First-principles data

r²SCAN gives MgCu4Sn-type Ni₄MgY an enthalpy of formation of -0.34 eV per atom.

r²SCAN gives Pd₅Mn₃ (space group #65) an enthalpy of formation of -0.48 eV per atom.

r²SCAN predicts that NbRuO₄ (space group #12) has an enthalpy of formation of -2.05 eV per atom.

r²SCAN predicts that CoFeB₂ (space group #11) has an enthalpy of formation of -0.24 eV per atom.

r²SCAN predicts that RhSr₄SbO₈ (space group #65) (spin-paired calculation) has an enthalpy of formation of -2.41 eV per atom.

r²SCAN predicts that Ag2CdGeTe4 (space group I-4) has an enthalpy of formation of -0.22 eV per atom.

r²SCAN gives SrSi7P10 (space group P1) an enthalpy of formation of -0.34 eV per atom.

r2SCAN+U predicts that Ni5SiO4(BO3)2 (space group Pnma) has an enthalpy of formation of -1.96 eV per atom.

r²SCAN predicts that Si(CN2)2 (space group Pn-3m) has an enthalpy of formation of -0.21 eV per atom.

r2SCAN+rVV10 gives C₄H₂O₃Cl₂ (space group #2) an enthalpy of formation of -0.56 eV per atom.

r²SCAN gives ZnFe (space group #123) an enthalpy of formation of -0.01 eV per atom.

r2SCAN+rVV10 gives ZrTeSe (space group P3m1) an enthalpy of formation of -1.31 eV per atom.

r²SCAN gives In₂Se₂S (space group #160) an enthalpy of formation of -0.71 eV per atom.

r²SCAN predicts that Li3Ga(BO3)2 (space group P-1) has an enthalpy of formation of -2.43 eV per atom.

r²SCAN gives ScLaSb (space group #139) an enthalpy of formation of -1.04 eV per atom.

r²SCAN predicts that Ga₃ZnZr₄ (space group #25) has an enthalpy of formation of -0.60 eV per atom.

r2SCAN+U predicts that PtCoF₆ (space group #148) has an enthalpy of formation of -1.89 eV per atom.

r2SCAN+rVV10 predicts that LiBrO₄ (space group #82) has an enthalpy of formation of -0.35 eV per atom.

r²SCAN predicts that Cu₄MgY (space group #216) has an enthalpy of formation of -0.22 eV per atom.

r²SCAN predicts that Ag₃LiO₂ (space group #72) has an enthalpy of formation of -0.67 eV per atom.

r²SCAN predicts that CaNaCl₃ (space group #148) has an enthalpy of formation of -2.48 eV per atom.

r2SCAN+rVV10 predicts that ilmenite-type CuVO3 (space group R-3) has an enthalpy of formation of -1.97 eV per atom.

Experimentally, CuLiO (I4/mmm) has a formation enthalpy of -391.9 kJ/mol (powder, 298 K, oxide melt drop solution calorimetry). r2SCANh predicts that CuLiO (space group #139) has an enthalpy of formation of -1.33 eV per atom.

r²SCAN predicts that Al₂Ag₂Te₃S (space group #5) has an enthalpy of formation of -0.53 eV per atom.